DFT results

- TaNiO<sub>4</sub> [I4<sub>1</sub>md, tetragonal]: DFT (PBEsol) atomic volume 10.5 Å^3/atom
- A15 PtCr<sub>3</sub> [Pm-3n, cubic], Mn incorporated on the Pt sublattice, 1 out of 8: MACE-MPA-0 (machine-learned potential) energy of substitution 0.62 eV
- Au6Ag2Zn3 [C2/m], (100) surface, 9.2 Å film: SG4 (remark: doubtful) DOS within ~0.2 eV of E<sub>F</sub> 0.354 states/eV per atom
- Zr<sub>2</sub>Zn<sub>2</sub>AgCu<sub>3</sub>Se<sub>8</sub> [C2, monoclinic]: DFT (PBEsol) directionally averaged hole effective mass (harmonic mean) 0.792 mₑ, median optical transition energy E<sub>med</sub> 3.236 eV, E<sub>mix</sub> (ref. Cu<sub>2</sub>ZnZrSe<sub>4</sub> and Ag<sub>2</sub>ZnZrSe<sub>4</sub>, both Fmm2) -0.810 meV/atom
- Al<sub>3</sub>Ga<sub>5</sub>As<sub>8</sub> [R3m, rhombohedral]: r2SCAN-L calculated largest eigenvalue gap in the neighborhood of the Fermi level 1.048 eV, calculated highest occupied to lowest unoccupied eigenvalue gap 1.048 eV
- hexagonal FeBaO<sub>3</sub>, Co incorporated on the Fe sublattice (site 2 of 2), 1 out of 6: r2SCAN meta-GGA energy of substitution 0.88 eV
- Mo<sub>2</sub>C [R-3m, rhombohedral], (11-20) surface plane, d<sub>slab</sub> = 8.9 Å: HISS DOS within ~0.2 eV of E<sub>F</sub> 0.492 states/eV per atom
- CaTi2O4-type Al<sub>2</sub>MgO<sub>4</sub>, Zn incorporated on the Mg sublattice, 1 out of 6: vdW-DF-cx calculated largest eigenvalue gap in the neighborhood of the Fermi level 4.824 eV, calculated highest occupied to lowest unoccupied eigenvalue gap 4.824 eV
- monoclinic Ga<sub>2</sub>S<sub>3</sub>: GW (G0W0@r2SCAN) calculated largest eigenvalue gap in the neighborhood of the Fermi level 3.360 eV, calculated highest occupied to lowest unoccupied eigenvalue gap 3.360 eV [lab value: band gap 3.05 eV (monoclinic, single crystal, 300 K, thermoreflectance)]
- baddeleyite-type TaNO, (100) surface plane, d<sub>slab</sub> = 14.7 Å: WC (remark: doubtful: it includes the strain energy of another functional's geometry) surface energy σ 1.51 J/m2
- Na3LiWO5 [P-1], (001) surface, 14.1 Å film: HSE06 hybrid DFT ⟨d<sub>NN</sub>⟩ 2.005 Å, slab thickness d between the centres of the outermost atoms 13.23 Å, shortest interatomic distance 1.785 Å
- VMoS<sub>4</sub>, Cl incorporated on the S sublattice (next to 2 Mo and 1 V) in a sheet, 1 out of 24: r2SCAN+SOC DOS within ~0.4 eV of E<sub>F</sub> 0.429 states/eV per atom
- Ni<sub>2</sub>ScB<sub>2</sub>C, (100) film, with a thickness of about 8 Å, orientation given in the ordered crystal's own axes: HSE06 hybrid DFT calculated energy gap 0.00 eV
- InTi<sub>3</sub>S<sub>6</sub> [R-3, rhombohedral], (11-20) surface plane, d<sub>slab</sub> = 8.7 Å: DFT (PBEsol) (remark: doubtful) DOS within ~0.2 eV of E<sub>F</sub> 0.400 states/eV per atom
- Ti3Hf [Cmcm]: DFT (PBEsol) atomic volume 17.9 Å^3/atom
- Ba3PtAs4 [C2/m], Co substituting for Pt, 1 in 5: PET-OMat-S (machine-learned potential) energy of substitution 1.14 eV
- CoAu5 [P4/mmm], (101) surface, 11.1 Å film: DFT (PBEsol) ⟨d<sub>NN</sub>⟩ 2.645 Å, slab thickness d between the centres of the outermost atoms 10.06 Å, shortest interatomic distance 2.287 Å
- CuMoTi<sub>2</sub> [Fm-3m, cubic], neutral missing Ti atom, supercell size: 32 atoms, reference: pure elements: HSE06 hybrid DFT (remark: doubtful: it includes the strain energy of another functional's geometry) formation enthalpy 3.09 eV
- Zn<sub>4</sub>Ir<sub>8</sub>TiZrHf<sub>2</sub> [Imm2, orthorhombic]: r2SCAN meta-GGA volumetric mass density 15.66 g/cm3, ⟨d<sub>NN</sub>⟩ 2.685 Å, cell parameter a 6.107 Å, length of lattice vector b 6.156 Å, lattice parameter c 12.95 Å, mean bond length at the Ti site for 8-fold coordination 2.678 Å
- CoCu<sub>4</sub>Si<sub>2</sub>S<sub>7</sub> [C2, monoclinic]: r2SCAN meta-GGA (remark: not the ground state) Voigt–Reuss–Hill shear modulus 39.50 GPa, E<sub>VRH</sub> 103.2 GPa, largest on-site spin moment 2.308 μB, Voigt-Reuss-Hill Poisson ratio ν<sub>VRH</sub> 0.307, isotropic aggregate V<sub>P</sub> 5.931 km/s, polycrystalline transverse sound velocity 3.131 km/s
- Pb<sub>3</sub>S<sub>2</sub>Se [Immm, orthorhombic], (010) surface plane, d<sub>slab</sub> = 12.0 Å: r2SCAN meta-GGA surface energy σ 0.17 J/m2
- VTlCs<sub>2</sub>Se<sub>4</sub> [I-42m, tetragonal]: vdW-DF2 calculated energy gap 1.62 eV
- Pb2CdSe2Te [P-3m1], (11-20) surface, 8.6 Å film: r2SCAN meta-GGA E<sub>vac</sub> − E<sub>CBM</sub> 3.67 eV
- La2PoH4 [R-3m], neutral H vacancy (10-fold site), 49-atom cell: r2SCAN meta-GGA calculated largest eigenvalue gap in the neighborhood of the Fermi level 0.805 eV, calculated highest occupied to lowest unoccupied eigenvalue gap 0.805 eV
- NbGe2 [P6422], (0001) surface, 6.8 Å film: HSE06 hybrid DFT DOS within ~0.2 eV of E<sub>F</sub> 0.680 states/eV per atom
- MnWTa<sub>2</sub> [Fm-3m, cubic], Cr incorporated on the W sublattice, 25% Cr doping: r2SCAN meta-GGA DOS within ~0.4 eV of E<sub>F</sub> 0.688 states/eV per atom
- ScInAlN3 [P2/m], Si substituting for Al, 1 in 4: r2SCAN meta-GGA energy of substitution 2.19 eV
- Ga<sub>7</sub>P<sub>6</sub>As [Cm, monoclinic], Te incorporated on the P sublattice (site 4 of 6), 1 out of 12: r2SCAN meta-GGA calculated largest eigenvalue gap in the neighborhood of the Fermi level 1.615 eV, calculated highest occupied to lowest unoccupied eigenvalue gap 0.000 eV
- CuTiGe [P63mc], neutral Cu-on-Ge antisite, 36-atom cell, from the pure elements: r2SCAN+SOC (remark: doubtful: it includes the strain energy of another functional's geometry) formation enthalpy 0.86 eV
- RuCoNi2 [R-3m], (10-10) surface, 5.9 Å film: DFT (PBEsol) surface energy σ 2.75 J/m2
- Ni<sub>3</sub>CoFe<sub>2</sub> [P-3m1, trigonal], (11-20) surface plane, d<sub>slab</sub> = 7.4 Å: r2SCAN meta-GGA electron work function 4.20 eV
- wolframite-type ScTaO4 [P2/c]: DFT-LDA calculated energy gap 4.00 eV